First-principles data

r2SCAN+rVV10 gives a (10-10) slab of scandium monotelluride (P6_3/mmc) a workfunction of 3.5 eV.
r2SCAN+rVV10 predicts that the (101) surface of CaCd2Te3 (Cc) has a surface energy σ of 0.4 J m-2.
r2SCAN+rVV10 gives a (010) slab of Cu2CdSiSeS3 (Cm) a surface energy σ of 0.8 J m-2.
DFT (r2SCAN) gives MoCr2B4 (Immm) a calculated density of 6.61 g cm⁻³, a ΔE vs. competing phases of 22 meV per atom, an E_coh per atom of 5.75 eV per atom and a D(E_F) of 0.33 per eV per atom.
r2SCAN, from the optical spectrum gives ZrTa2C (Cmmm) a Drude plasma frequency of 4.32 eV.
DFT (r2SCAN) gives a (0001) slab of InGeS3 (R-3) an ionization potential (IP) of 6.5 eV.
r2SCANh gives Mn5PdS8 (C2/m) (remark: the magnetic order is undecided) a largest site-resolved magnetic moment of 4.13 Bohr magnetons, a saturation magnetic polarisation J_s of 0.00 T and an energy advantage of parallel spin alignment over the best alternative arrangement of -45 meV per magnetic atom.
r2SCAN with the gap of HSE06, with independent particles gives La3Au3Bi4 (I-43d) a largest principal value of the long-wavelength refractive index n_∞ of 5.08 and an E_0 (Wemple-DiDomenico model) of 2.0 eV.
hybrid DFT (HSE06) gives indium disilicate (C2/m) a volume of 12 Å³/atom. When it is measured, the volume is 11.89 Å³/atom (300 K, diffraction).
phonons alone in r2SCAN, at 300 K gives DyNi4P2 (P42/mnm) an electronic mean free path ℓ at T = 300 K from r²SCAN, with any spin–orbit coupling correction included of 3.7 nm and an electron-phonon resistivity ρ_e-ph at T = 300 K of 49.05 micro-ohm cm.
anisotropic Eliashberg theory in r2SCAN gives Ru3Al2B2 (Cmmm) an anisotropic Migdal–Eliashberg critical temperature T_c (r²SCAN, SOC-corrected where applicable) of 11.7 K.
an optimally tuned hybrid with spin-orbit coupling predicts that Ga3SiCN3 (Pm) has a computed energy band gap of 4.2 eV.